[r²SCAN] Ti2ZrHfO8 [P2, no. 3], uniaxial strain ∥ [010]: +1.5%, transverse dimensions constant: mean electron mass = 2.04 electron masses
[PBE] CsNaCl2 [R-3m]: mean electron mass = 0.41 electron masses
[PBEsol] AlGa5As6 [Cm, no. 8], -0.8% [001] uniaxial strain: mean electron mass = 0.04 electron masses
[PBE] SnSb2Te4, sheet: mean electron mass = 0.10 electron masses
[PBE] lead selenide (PbSe), sheet, both in-plane lattice constants changed by -1.2%: mean electron mass = 0.12 electron masses
[RPBE] ScInAl2O6 [R3]: mean electron mass = 0.40 electron masses
[PBE] spinel magnesium gallate [Fd-3m, no. 227], -3% equibiaxial strain in (001): mean electron mass = 0.28 electron masses
[LDA] CdMg6Se2Te5 [R3m]: mean electron mass = 0.16 electron masses
[LDA] Si8CGe7 [C2, no. 5], -0.75% equibiaxial strain in (001) (remark: doubtful): mean electron mass = 0.27 electron masses
[LDA] Mo2S3Se [P-3m1, no. 164], +3% equibiaxial strain in (0001), other strain components zero: mean electron mass = 0.58 electron masses
[r²SCAN] tetragonal CaTiO3 [I4/mcm], -2% uniaxial strain along [110] (remark: doubtful): mean electron mass = 0.89 electron masses
[PBE] gallium arsenide (GaAs), -1% equibiaxial strain in (001) (remark: doubtful: the gap is so narrow that the bands may be inverted): mean electron mass = 0.01 electron masses [measured: unstrained GaAs (zinc blende, F-43m): electron mass 0.067 m_e (literature value)]
[PBEsol] ZrMgY2O6 [P21/c, no. 14], in the unit cell of Y2CdZrO6: mean electron mass = 0.99 electron masses
[PW91] Sn9Ge3O16 [C222, no. 21], in the unit cell of Sn9Pb3O16: mean electron mass = 0.34 electron masses
[PBEsol] Zn4MgS4Se [R3m, no. 160], +3% [0001] uniaxial strain: mean electron mass = 0.15 electron masses
[LDA] ZnGeO2 [P4/nmm, no. 129]: mean electron mass = 0.50 electron masses